DFT results

rhombohedral NiGeSb (space group R-3m, rhombohedral), in the unit cell of NiSnSb; hybrid DFT (HSE06); calculated E_g: 0.00 eV
monoclinic B3AlN3As (space group Cm, monoclinic); MACE-MPA-0 (machine-learned potential); E_form: -0.55 eV atom⁻¹
cubic In2OsTi (space group F-43m, cubic); BEEF-vdW; volume: 18.1 Å3/atom
rhombohedral BiNa2Cs (space group R-3m, rhombohedral); DFT (r2SCAN); m_h* (harmonic average over directions): 0.178 m_0
MgAuZn (space group Pm); DFT-PBEsol (remark: without LO-TO splitting); highest optical phonon frequency at Γ: 283 cm^-1
MoCo3 (space group Pmmn); DFT (r2SCAN) (remark: doubtful); volume: 11.4 Å3/atom [measured: MoCo3 (P63/mmc): volume 11.69 Å³/atom (diffraction)]
Si2Se3S (space group Fmm2); DFT (r2SCAN) (remark: doubtful: it relaxed to a cell whose proportions differ from the given one's by over 8%); volume: 22.8 Å3/atom
trigonal SnGeSiO6 (space group P312, trigonal), biaxially strained by -3% in the (0001) plane; SevenNet-l3i5 (machine-learned potential); strain energy per atom: 25.24 meV per atom; mean in-plane stress (negative in compression): -14.11 GPa
triclinic In2Bi2SO5 (space group P1, triclinic); r²SCAN+D3(BJ) (remark: doubtful: it includes the strain energy of another functional's geometry); formation energy referenced to the R-3 phases of BiInO3 and BiInS3: 54.21 meV per atom
MgScNO (space group P4/mmm), at 10 GPa; HSEsol; calculated E_g: 1.79 eV
MgCdHgZnO4 (space group Cm); B3LYP; calculated E_g: 1.51 eV
CuAl2-type CuIn2; MS-B86bl; average DOS within approximately ±0.2 eV of the Fermi level: 0.378 states/eV per atom
rhombohedral ordered Mg0.5Hg0.5O (space group R-3m, rhombohedral), at 4 GPa; DFT-PBEsol (remark: without LO-TO splitting); highest optical phonon frequency at Γ: 688 cm^-1
orthorhombic AlGa2In3P6 (space group C222, orthorhombic); evGW0@r²SCAN; calculated minimum direct band gap: 2.112 eV
monoclinic ordered Ba0.5Ca0.5N2 (space group C2, monoclinic); DFT (r2SCAN); average DOS within approximately ±0.2 eV of the Fermi level: 0.463 states/eV per atom
orthorhombic ordered Sr2Si0.5Ge0.5O4 (space group F222, orthorhombic); DFT-PBEsol; static k value: 9.0
tetragonal WCdBa2O6 (space group I4/m, tetragonal), at 2 GPa; hybrid DFT (HSE06); softest optical mode frequency at q = 0 (negative if unstable): 35.35 cm^-1
tetragonal Ni2PtMo (space group I4/mmm, tetragonal); WC (remark: doubtful: it includes the strain energy of another functional's geometry); E_form: -0.16 eV atom⁻¹
rhombohedral ordered Mg0.5Zn0.5S0.5Se0.5 (space group R3m, rhombohedral), at 0.5 GPa; DFT-PBEsol; volume: 22.3 Å3/atom
cubic WGe (space group P213, cubic), -4.5% strain along [111], no Poisson relaxation; DFT-PBEsol; mean nearest-neighbour (NN) spacing: 2.462 Å; d_min(Ge–first shell): 2.417 Å; longest Ge–neighbour distance in the first coordination sphere: 3.086 Å
orthorhombic NiTi3N (space group Cmcm, orthorhombic); DFT (r2SCAN); calculated E_g: 0.00 eV
ScBiOS2 (space group Ima2); BLYP; E_form: -1.55 eV atom⁻¹
orthorhombic AlSc3C (space group Cmmm, orthorhombic); DFT-PBEsol (remark: doubtful); λ: 0.220; mean free path of electrons at room temperature: 4.502 nm
NbRuSi (space group P-6m2); DFT-PBEsol (remark: without LO-TO splitting); highest optical phonon frequency at Γ: 372 cm^-1